First-principles data

r²SCAN+rVV10 gives Mg2Sr2Sb3 in #12 a compression modulus of 40 GPa.
r²SCAN+U gives TlBiNiMnO6 in P-1 a compression modulus of 174 GPa.
r2SCAN meta-GGA predicts that Al2Ba4NaB8O18Cl3 in #102 has a compression modulus of 62 GPa.
r2SCAN meta-GGA gives Pd3Fe in #166 a compression modulus of 186 GPa. Experiment gives Pd3Fe (atomically ordered cubic (Cu3Au type), Pm-3m) a bulk modulus of 183 GPa (high-pressure powder neutron diffraction).